[MACE-MPA-0 (machine-learned potential)] NbMo₇ (P4/mmm), under 10 GPa pressure: volume = 15.5 A^3/atom
[PET-OMat-S (machine-learned potential)] VSn₄ (I4̄2m): volume = 24.9 A^3/atom
[r²SCAN] Ag₂Al₂STe₃ (P1): volume = 28.0 A^3/atom
[r2SCAN-L] Ta₇Cr (I4/mmm): volume = 17.4 A^3/atom
[WC] YCoZn₄ (F4̄3m): volume = 14.9 A^3/atom
[GGA-PBEsol] InGa₂Al₃P₆ (R3): volume = 21.1 A^3/atom
[GGA-PBEsol] Li₂RhGa (F4̄3m): volume = 13.1 A^3/atom; vs experimental value: volume 13.72 Å³/atom (diffraction)
[PET-OMat-S (machine-learned potential)] L12 FePd₃: volume = 14.7 A^3/atom